DFT results

Calculations on cubic Li2MgTl in Fm-3m with DFT-LDA yield a bulk elastic modulus of 35 GPa. With SCAN, we obtain for rock-salt CsF in Fm-3m a bulk elastic modulus of 28 GPa. Measurements on it find a bulk modulus of 23.5 GPa (rock-salt). With PET-OMAD-S (machine-learned potential), we obtain for tetragonal Hg2ZnTe3 in I-4m2 a bulk elastic modulus of 43 GPa. Calculations on hcp Li in P63/mmc with PET-OMAD-S (machine-learned potential) yield a bulk elastic modulus of 13 GPa. As measured, Li (Im-3m) has a bulk modulus of 11.6 GPa (300 K). With DFT (PBEsol), we obtain for rock-salt BaS in Fm-3m (-1.5% biaxial strain in the (111) plane) a bulk elastic modulus of 50 GPa. When unstrained BaS (Fm-3m) is measured, the bulk modulus is 39.42 GPa (powder). With PET-OMAD-S (machine-learned potential), we obtain for CdZn3S4 in Cm a bulk elastic modulus of 71 GPa. Calculations on tetragonal BaO2 with PBE+D3 yield a bulk elastic modulus of 68 GPa. When it is measured, the bulk modulus is 105 GPa. Calculations on ScYN2 in P4/nmm with DFT (PBEsol) yield a bulk elastic modulus of 183 GPa. With DFT (PBEsol), we obtain for delafossite CuInO2 in R-3m a bulk elastic modulus of 135 GPa. With DFT (PBEsol), we obtain for α-BeSO4 (+2% equibiaxial strain in (001)) a bulk elastic modulus of 30 GPa. Calculations on tetragonal BaPd2P2 in I4/mmm with DFT-LDA yield a bulk elastic modulus of 114 GPa. With PET-OMat-S (machine-learned potential), we obtain for trigonal AuPd2In in P3m1 a bulk elastic modulus of 113 GPa. Calculations on tetragonal HfRuNiSi2 in I-4m2 with r2SCAN meta-GGA yield a bulk elastic modulus of 203 GPa. With DFT (PBEsol), we obtain for hexagonal TiWAlC in P-6m2 a bulk elastic modulus of 187 GPa. Calculations on B1 NaF with DFT (PBEsol) yield a bulk elastic modulus of 49 GPa. Experiment gives it a bulk modulus of 46.5 GPa (NaCl structure, 298 K, adiabatic). Calculations on cubic Ni3Pb in Pm-3m with PET-OMAD-S (machine-learned potential) yield a bulk elastic modulus of 162 GPa. With MACE-MPA-0 (machine-learned potential), we obtain for B2 NiGa a bulk elastic modulus of 154 GPa. With PET-OMAD-S (machine-learned potential), we obtain for trigonal Al2BSb3 in P3m1 a bulk elastic modulus of 60 GPa. Calculations on rhombohedral GeSiC2 in R3m (-1.2% equibiaxial strain in (11-20)) with DFT (PBEsol) yield a bulk elastic modulus of 199 GPa. Calculations on B2 HfRu in Pm-3m with DFT (PBE) yield a bulk elastic modulus of 194 GPa. Calculations on trigonal CdZnSe2 in P3m1 with DFT (PBEsol) yield a bulk elastic modulus of 57 GPa. With DFT (PBEsol), we obtain for rhombohedral GeTe (+1.5% equibiaxial strain in (0001)) a bulk elastic modulus of 41 GPa. Experiment gives unstrained GeTe (rhombohedral, R3m) a bulk modulus of 38.7 GPa (ceramic, 300 K, derived from ultrasonic sound velocities). With DFT (PBEsol), we obtain for tetragonal Sc2InN3 in I4/mmm (+1.2% [001] uniaxial strain) a bulk elastic modulus of 193 GPa. With DFT (PBEsol), we obtain for MgAgAs-type HfNiSn a bulk elastic modulus of 141 GPa. With r2SCAN meta-GGA, we obtain for trigonal PdPtSn2 in P-3m1 a bulk elastic modulus of 129 GPa. With DFT (PBEsol), we obtain for layered alpha-LiAlO2 (+0.8% equibiaxial strain in (11-20)) a bulk elastic modulus of 140 GPa. With PET-MAD-S 1.6 (machine-learned potential), we obtain for trigonal TaMo2 in P-3m1 a bulk elastic modulus of 177 GPa. With DFT (PBEsol), we obtain for trigonal PbNb2O6 in P-31m a bulk elastic modulus of 102 GPa. Calculations on Al2PAs in P-4m2 (+2% biaxial strain in the (001) plane) with DFT (PBEsol) yield a bulk elastic modulus of 73 GPa. Calculations on cubic Ga4As3P in P-43m with DFT (PBEsol) yield a bulk elastic modulus of 73 GPa. Calculations on hexagonal TaMoC2 in P-6m2 with r2SCAN meta-GGA yield a bulk elastic modulus of 332 GPa. With DFT (PBEsol), we obtain for tetragonal TiNbRu2 in P4/mmm a bulk elastic modulus of 246 GPa.